Calculated properties

Pd3NiGe2Si2 in Pm, +2% biaxial strain in the (001) plane, other dimensions held by DFT-PBEsol -> N(E) within ~0.2 eV of EF 0.268 states/eV per atom, strain energy 11.96 meV/atom, average in-plane stress (σxx + σyy)/2 (tensile > 0) 6.339 GPa
GeSi2N4 in R3m by DFT-PBEsol -> cell length a 5.580 Å, unit-cell edge length c 13.74 Å, theoretical density 4.971 g/cm3, mean nearest-neighbour distance 1.846 Å
Ti4CN3 in C2/m, +2.4% biaxial strain in the (001) plane by GFN1-xTB (tight binding) -> V/N 9.6 Å3/atom
cubic CsSnCl3 by vdW-DF-cx -> V/N 34.8 Å3/atom; vs experiment: volume 33.35 Å³/atom (diffraction)
MgGePBi in R3m by DFT (r2SCAN) (remark: doubtful) -> N(E) within ~0.2 eV of EF 0.357 states/eV per atom
ordered Ge0.7Si0.3 in R3m, ε_biax = -3% in the (0001) plane by PET-MAD-S 1.6 (machine-learned potential) -> V/N 21.0 Å3/atom
NiCu5 in P4/mmm by DFT-PBEsol -> N(E) within ~0.2 eV of EF 0.464 states/eV per atom
rutile SnO2, ε_biax = -1% in the (110) plane by SevenNet-0 (machine-learned potential) -> wavenumber of the lowest-lying optical phonon at the Brillouin zone centre (negative if imaginary) 98.80 cm⁻¹
CoCuSbP in P3m1, (11-20)-plane biaxial strain: +2%, cell clamped out of plane by RPBE -> N(E) within ~0.2 eV of EF 0.569 states/eV per atom, ⟨vF⟩ 4.610 10⁵ m/s, strain energy 7.998 meV/atom, average in-plane stress (σxx + σyy)/2 (tensile > 0) 3.640 GPa
Nb3VC2 in P3m1 by DFT (LDA) -> E_form -0.51 eV per atom
BiNbO4 in P-4m2 by DFT-PBE -> calculated E_gap 0.53 eV; vs experiment: BiNbO4 (Pnna): band gap 3.08 eV (powder, diffuse reflectance)
Ca3MgF8 in Cmmm by AM05 -> V/N 12.8 Å3/atom
MgZn2O3 in Cm, (010)-plane biaxial strain: +2%, cell clamped out of plane by DFT-PBE -> mean nearest-neighbour distance 2.020 Å, shortest O–X distance (X in the first shell) 2.004 Å, longest O–neighbour distance in the first coordination sphere 2.049 Å
rock-salt TaC in Fm-3m by revPBE -> N(E) within ~0.2 eV of EF 0.320 states/eV per atom, ⟨vF⟩ 9.536 10⁵ m/s
HfNb3O8 in Immm by DFT-PBE (remark: doubtful: it includes the strain energy of another functional's geometry) -> E_form -2.82 eV per atom
SrHfP2 in R-3m by DFT-PBEsol -> cell length a 3.851 Å, unit-cell edge length c 20.42 Å, theoretical density 6.231 g/cm3, mean nearest-neighbour distance 2.726 Å, shortest Hf–X distance (X in the first shell) 2.643 Å, longest Hf–neighbour distance in the first coordination sphere 2.643 Å
SnO, sheet, +4% biaxial strain in its plane by DFT (r2SCAN) -> strain energy 26.70 meV/atom, average in-plane stress (tensile positive) 2.881 N/m
BiSbS3 in C2/m by rVV10 -> V/N 26.3 Å3/atom
Nb6AlSb in Pm-3 by DFT-PBEsol -> E_form -0.21 eV per atom
ordered Hf0.5Ti0.5NbSi2 in R3m by MACE-MPA-0 (machine-learned potential) -> isotropic shear modulus μ (Hill approximation) 64.07 GPa, VRH Young's modulus 163.7 GPa, elastic stiffness coefficient c11 200.2 GPa, elastic stiffness coefficient c12 61.57 GPa, elastic stiffness coefficient c13 100.7 GPa, elastic stiffness coefficient c33 175.8 GPa
YZrCl2, two-dimensional crystal, ε_biax = +3.6% in plane by PET-MAD-S 1.6 (machine-learned potential) (remark: without LO-TO splitting) -> highest phonon wavenumber at q = 0 (without LO–TO splitting) 285 cm⁻¹
TiO2 in P3221, ε_biax = +0.8% in the (0001) plane by DFT-PBE (remark: doubtful) -> reciprocal of the direction-averaged inverse hole effective mass 1.721 m0; vs experiment: unstrained TiO2 (anatase, I41/amd): hole mass 0.8 m_e (298 K)
Ti2Co3Pt3 in P63/mmc by DFT-PBE -> E_form -0.56 eV per atom
PbHgSSe in Pmm2, external pressure of 3 GPa by PET-OMat-S (machine-learned potential) -> V/N 25.4 Å3/atom